Simulation summary

When BeCd4SeTe4 (R3m) is calculated with r²SCAN50, the calculated band-gap energy is 3.76 eV.
When NbN (Fm-3m) is measured, the band gap is 0 eV (a metal, no gap). When NbN (Cm) is calculated with AM05, the calculated band-gap energy is 0.00 eV.
We ran HSE06 on ZrTiPbO2 (Cmcm) and found that its calculated band-gap energy is 0.00 eV.
We ran HSE06 on In3AlSb4 (I-42m, no. 121) and found that its calculated band-gap energy is 0.77 eV.
When CaLaPdZn2 (Imm2, no. 44) ((100) in-plane biaxial strain of +2.4%, no out-of-plane cell relaxation) is calculated with AM05, the calculated band-gap energy is 0.00 eV.
Experiment gives Ga2Al3N5 (alloy, P63mc) a band gap of 5.0 eV (film, 10 K, band-edge photoluminescence peak). When Ga2Al3N5 (R3m, no. 160) (under an applied pressure of 2 GPa) is calculated with mTASK, the calculated band-gap energy is 4.14 eV.
When Cu2ZnSnSe3Te (Cm, no. 8) is calculated with HSE06 (remark: doubtful), the calculated band-gap energy is 0.58 eV.
When NaBiZr2O6 (Imm2, no. 44) is calculated with HSE06, the calculated band-gap energy is 4.20 eV.
When Li2PbGeS3Se (Cm, no. 8) (biaxially strained by +1% in the (010) plane) is calculated with HISS, the calculated band-gap energy is 3.04 eV.
When SrAl2Te2Se2 (Pnc2, no. 30) is calculated with LC-ωPBE, the calculated band-gap energy is 7.34 eV.
We ran HSE06 on Al4AsS3 (I4/mmm, no. 139) (+1.2% strain applied along the [001] axis) and found that its calculated band-gap energy is 0.00 eV.
We ran LDA on Al2GeS (I-42d, no. 122) (biaxially strained by -1% in the (110) plane) and found that its calculated band-gap energy is 1.02 eV.
When KAuS (Cmcm, no. 63) is calculated with evGW0@PBEsol, the calculated band-gap energy is 3.27 eV.
We ran PBEsol on CaCd7O8 (P3m1) and found that its calculated band-gap energy is 0.22 eV.
When mercury(I) nitrite (P2_1/c, no. 14) is calculated with LDA, the calculated band-gap energy is 1.81 eV.
When SnGe2 (Pnnm) is calculated with HSE06, the calculated band-gap energy is 0.00 eV.
We ran r²SCAN+rVV10 on Ba3Sn2PbO9 (P-3m1, no. 164) and found that its calculated band-gap energy is 0.52 eV.
We ran HSE06 on TiAu2Zn (P4/mmm, no. 123) (keeping the ScAu2Zn lattice) and found that its calculated band-gap energy is 0.00 eV.
When B2AsSb (P-4m2) is calculated with MS2, the calculated band-gap energy is 1.04 eV.
We ran HISS on Ti2Ni2InBi (I-42d, no. 122) and found that its calculated band-gap energy is 0.46 eV.
We ran PBEsol0 on Rb2TlNO4 (Imm2) and found that its calculated band-gap energy is 4.96 eV.
Experimentally, Cs2NaInCl6 (Fm-3m) has an optical gap of 4.9 eV (powder, UV-vis absorption). We ran HSE06 on elpasolite cesium sodium indium chloride and found that its calculated band-gap energy is 4.54 eV.
When BeGeSb2 (I-42d, no. 122) is calculated with LC-ωPBE+SOC, the calculated band-gap energy is 4.18 eV.
We ran HISS+SOC on CuAgCdSiS2Te2 (C2) and found that its calculated band-gap energy is 1.40 eV.
When CsLi2F3 (I4/mmm) is calculated with HSE06, the calculated band-gap energy is 9.35 eV.
As measured, CdSnAs2 (I-42d) has a band gap of 0.26 eV. We ran HSEsol on cadmium tin diarsenide (P-4m2, no. 115) and found that its calculated band-gap energy is 0.00 eV.
We ran vdW-DF2 on Ru7Rh (P-6m2, no. 187) and found that its calculated band-gap energy is 0.00 eV.
We ran r²SCAN+rVV10 on Sc2Cl2I3Br (P1, no. 1) and found that its calculated band-gap energy is 2.50 eV.
When NbIrLi (P-62m, no. 189) is calculated with HSE06, the calculated band-gap energy is 0.00 eV.
When MgZn5O6 (P-3m1, no. 164) (under an applied pressure of 12 GPa) is calculated with r²SCAN+D3(BJ)-ATM, the calculated band-gap energy is 2.30 eV.
When CsLuS2 (R-3m, no. 166) is calculated with PBEsol+SOC, the calculated band-gap energy is 1.76 eV.
When MgHg2Cd2S5 (Imm2, no. 44) is calculated with DD-PBE0, the calculated band-gap energy is 1.60 eV.